DFT results

With r2SCAN, we obtain for Cu2ZnSiSe3S [P1] (temperature: 300) a lattice thermal conductivity along c at 300 K by the Boltzmann equation in r2SCAN of 4.33 W/(m K).

With r2SCAN, we obtain for the (010) facet of Sc5GeSe5 [C2/m] a work function of 3.82 eV.

With r2SCAN, we obtain for RbSrNb2O6 [P4/mmm] a volume of 13.1 Å³/atom.

With r2SCAN0, of the electrons alone, at long wavelengths, we obtain for tetragonal BaO2 a birefringence of 0.079 and a refractive index of 1.768. In experiments on BaO2 (I4/mmm), the refractive index is 1.85 (at 589 nm, greatest principal value).

With r2SCAN, we obtain for Gd3Sc2Ga3O12 garnet (remark: the magnetic order is undecided) a largest atomic moment of 6.89 μB, a magnetisation of 0.00 T and a lead of parallel spins over the best other order of 0.0 meV per magnetic atom. Experimentally, it has an ordered moment of 6.92 μB (powder, for Gd, field-saturated magnetisation per Gd at 2 K).

With r2SCAN, averaged at 300 K, over all directions, we obtain for TiPN3 [C2/c] a mean hole mass of 1.10 mₑ.

With r2SCAN+rVV10, we obtain for K3GdI6 [C2] a volume of 46.4 Å³/atom.

With r2SCAN, we obtain for orthorhombic Ti3Sn a shear modulus of 50 GPa and a Young's modulus of 131 GPa.

Calculations on Hf5GaSn3 [P63/mcm] with PBEsol yield a net magnetic moment of 0.00 μB/atom.

Calculations on Bi2OF4 [C2/c] with perturbation theory (r2SCAN) yield an electronic permittivity, as AMSET was given it of 3.8.

Calculations on InSbSe [P21/m] with r2SCAN+rVV10 yield a bulk modulus of 29 GPa.

With r2SCAN, we obtain for the (21-30) facet of Y6CoBi2 [P-62m] (no spin) a surface energy of 0.90 J/m2.

With r2SCAN, we obtain for SnWO4 [Pnna] a mean electron effective mass of 2.20 m_e.

Calculations on ScTi2N3 [Immm] with r2SCAN yield a phonon-limited resistivity at 300 K along the best direction in r2SCAN of 17.10 μΩ cm.

Calculations on Y2In2Te [R-3m] with r2SCAN yield a formation energy of -0.67 eV/atom.

Calculations on Ta2Pd3Se8 [Pbam] with r2SCAN yield a net magnetic moment of 0.00 μB/atom.